DFT results

According to HSE06, LaNiAgGa in R3m has a lowest optical-branch frequency at the BZ center (negative for an imaginary mode) of 94.87 cm^-1.
At the r2SCAN level, TiNbMoAl in P4mm, tetragonal shows a computed band-gap energy of 0.00 eV.
According to r2SCAN, MgCd3HgSeTe4 in Cm, monoclinic has a volume per atom of 33.7 Å3/atom.
According to PBEsol, BaNbP2O8 in C2/m (+0.75% uniaxial strain along [100]) (remark: without LO-TO splitting) has a highest phonon wavenumber at q = 0 (without LO–TO splitting) of 1155 cm^-1.
When CaZn2P2 (P-3m1) is measured, the volume is 19.31 Å³/atom (diffraction). According to LDA, CaZn2P2 in P-3m1, trigonal has a volume per atom of 17.9 Å3/atom.
At the Stillinger-Weber (force field) level, ZnCd2HgSe4 in Cm, monoclinic shows a VRH shear modulus G of 27.78 GPa, an isotropic Young's modulus in the Voigt–Reuss–Hill (VRH) scheme of 71.65 GPa, a highest Γ-point phonon frequency of the simulation cell of 302.5 cm^-1, a formation energy referenced to the Cm phases of CdHgSe2 and ZnCdSe2 of 5.081 meV per atom, a Voigt-Reuss-Hill Poisson ratio ν_VRH of 0.290 and a polycrystalline longitudinal elastic wave velocity vl of 3.853 km/s.
According to r2SCAN, PdSnF6 in R-3m, rhombohedral has a formation energy per atom of -1.77 eV per atom.
At the PBEsol level, Ti2Pd2GeSi in R3m, rhombohedral shows a second-order elastic constant C13 of 100.2 GPa, a second-order elastic constant C33 of 263.1 GPa, a second-order elastic constant C44 of 51.22 GPa, a Voigt-Reuss-Hill Poisson ratio ν_VRH of 0.332, a polycrystalline longitudinal elastic wave velocity vl of 5.849 km/s and a vt (polycrystal) of 2.936 km/s.
According to r2SCAN+rVV10, TiCu2Ni2 in I4/mmm, tetragonal (with the lattice vectors of TiCu2Al2) has a net magnetic moment μ of 0.46 Bohr magnetons per atom.
According to MACE-MPA-0 (machine-learned potential), CsScTe2 in P6_3/mmc, hexagonal has a bulk modulus B0 of 28 GPa.
At the LDA level, AlVW in P3m1, trigonal shows a density of states N(E) averaged over approximately EF ± 0.2 eV of 0.468 states/eV per atom and a mean Fermi velocity ⟨vF⟩ of 3.569 10⁵ m/s.
According to LAK, La2GaCoO6 in R-3, rhombohedral (with the lattice vectors of La2InGaO6) has a maximum atom-resolved spin moment of 3.071 μ_B.
At the HSE06 level, NiPtSn2 in P-3m1, trigonal shows a volume per atom of 18.5 Å3/atom.
According to PBEsol, Na2InGaH4 in Amm2, orthorhombic (remark: without LO-TO splitting) has a highest phonon wavenumber at q = 0 (without LO–TO splitting) of 1616 cm^-1.
At the PBEsol level, RbK4AuBi2 in R-3m, rhombohedral shows a hole conductivity effective mass (directional harmonic mean) of 0.570 m_0, a VRH shear modulus G of 4.73 GPa, an isotropic Young's modulus in the Voigt–Reuss–Hill (VRH) scheme of 12.86 GPa, a second-order elastic constant C11 of 29.55 GPa and a second-order elastic constant C12 of 12.30 GPa.
At the HSE06 level, Ag3Tl2BiO6 in C2/m, monoclinic (+1.6% biaxial strain parallel to (100)) shows a first-shell Tl bond distance (max.) of 2.308 Å and a lattice strain Δd/d0 of the (100) planes of -2.118 %.
According to MVS, Ag5Sn in R32, rhombohedral (+3.6% biaxial strain parallel to (10-10)) has a density of states N(E) averaged over approximately EF ± 0.2 eV of 0.249 states/eV per atom.
According to PBEsol+D3(BJ), GaAl3PSb3 in R3m, rhombohedral has a computed band-gap energy of 0.00 eV.
According to r2SCAN, NaAgZnS2 in P3m1, trigonal has a formation energy per atom of -0.75 eV per atom.
According to r2SCAN, CaZn2SO6 in R-3, rhombohedral (remark: doubtful) has a hole conductivity effective mass (directional harmonic mean) of 3.447 m_0.
At the r2SCAN level, YZrBi in P4/nmm, tetragonal (remark: without LO-TO splitting) shows a highest phonon wavenumber at q = 0 (without LO–TO splitting) of 222 cm^-1.
According to vdW-DF, La4RuIr in Cmmm, orthorhombic has a formation energy per atom of -0.49 eV per atom.
According to PBEsol, ScNi4Au in F-43m, cubic (+1.2% [111] uniaxial strain) has a lowest optical-branch frequency at the BZ center (negative for an imaginary mode) of 114.0 cm^-1.
At the r2SCAN level, BaCaCu2AsP in C2/m, monoclinic shows a lowest optical-branch frequency at the BZ center (negative for an imaginary mode) of 74.58 cm^-1.